At the HSE06 hybrid DFT level, mixed-valence perovskite AuCsI3 shows a lattice constant a of 8.454 Å and a cell length c of 12.503 Å. In the lab, it shows a = 8.285, c = 12.085 Å (tetragonal distorted perovskite, single crystal, 298 K, single-crystal X-ray diffraction).

According to rVV10, In2SrAs2 (P6_3/mmc) has a lattice constant a of 4.326 Å and a cell length c of 18.349 Å. Measurements on it find a = 4.215, c = 18.067 Å (hexagonal).